AlInPSb (P3m1), ε$_{biax}$ = -1.6% in the (10-10) plane by PBE => atomic volume 27.4 Å³ per atom
Li2PtOsO6 (R-3), -2% biaxial strain in the (0001) plane by MACE-MPA-0 (machine-learned potential) => atomic volume 10.1 Å³ per atom
monoclinic AlNbO$_{4}$, -0.5% [100] uniaxial strain by PBE => calculated E$_{gap}$ 3.64 eV
HfTi3O8 (C2/m), +3.6% biaxial strain in the (001) plane, other dimensions held by HSE06 => calculated E$_{gap}$ 3.18 eV
Ga$_{2}$Te$_{5}$Zn$_{2}$ (P-3m1) by PBE+D3(BJ) => calculated E$_{gap}$ 0.00 eV
LiBiO2 (P4mm), +3% biaxial strain in the (100) plane by PBE+D3(BJ) => unit-cell parameter c 3.658 Å, theoretical density 7.301 g/cm3, average nearest-neighbor distance 2.041 Å, smallest first-neighbour distance of lithium 1.949 Å, maximum first-shell bond length around lithium 2.036 Å, relative change in the (100) interplanar spacing -3.575 %
NaSb (P6$_{3}$/mmc), initial structure: wurtzite by optB88-vdW => atomic volume 36.7 Å³ per atom [measured: NaSb (P21/c): volume = 29.80 Å³/atom (diffraction)]
Bi$_{4}$GeTe$_{7}$ (P-3m1), at p = 2 GPa by r2SCAN => CBM effective mass 0.07 m_e [measured: Bi4GeTe7 (P-3m1): electron mass = 0.27 m_e (conductivity mass, strongly degenerate n-type, reflectivity)]